First-principles data

Crystal & Symmetry & Case & Functional & Remark & Result & lab value \\
\hline
PbZnSe$_2$ & No. 166 & (0001)-plane biaxial strain: -3.6% & PBEsol & - & energy relative to the unstrained cell 18.47 meV/atom; mean in-plane stress, positive in tension -3.671 GPa & - \\
tetragonal SiS$_2$ & No. 122 & - & MACE-MPA-0+D3(BJ) (machine-learned potential) & without LO-TO splitting & highest zone-center phonon 482 cm⁻¹ & SiS2 (bulk chain structure of edge-sharing tetrahedra, Ibam): highest zone-centre phonon = 630 cm⁻¹ (Raman) \\
Tl5Ga3 & C2/m & - & PBEsol & - & formation energy 0.1 eV per atom & - \\
SnGeSeTe & No. 31 & - & HSE06@PBE & - & calculated band gap 0.5 eV & - \\
MoBr3 & P63/mcm & +0.8% biaxial strain in the (10-10) plane & PBE+D3(BJ) & - & density of states within about 0.2 eV of the Fermi level 0.139 states/eV per atom; spin polarisation near the Fermi level 27.79 %; largest spin moment on one atom 1.765 μB; energy relative to the unstrained cell 0.518 meV/atom; mean in-plane stress, positive in tension 0.464 GPa & - \\
ZrSe2 & - & sheet, +6% uniaxial strain in its plane, at right angles to a shortest lattice vector & PET-MAD-S 1.6+D3(BJ) (machine-learned potential) & without LO-TO splitting & highest zone-center phonon 243 cm⁻¹ & - \\
Cd$_3$S$_2$Se & No. 119 & - & PBEsol & - & bulk modulus 58 GPa & - \\
La$_3$Ru$_4$Fe$_4$B$_6$ & No. 42 & [010], [100] shear strain component = +1.5% & PET-OMat-S (machine-learned potential) & - & energy relative to the unstrained cell 0.533 meV/atom; shear stress 0.844 GPa & - \\
HfTi3Si4 & Pm & +3% uniaxial strain along [010] & PET-OMat-S (machine-learned potential) & - & volume 16 Å³ per atom & - \\
SnCdSSe & - & two-dimensional crystal & AM05 & doubtful & electron affinity 3.6 eV & - \\
GaIn$_2$NAs$_2$ & No. 119 & - & PET-MAD-S 1.6+D3(BJ) (machine-learned potential) & - & bulk modulus 80 GPa & - \\
Sc4BN5 & C2/m & - & PBEsol & without LO-TO splitting & highest zone-center phonon 678 cm⁻¹ & - \\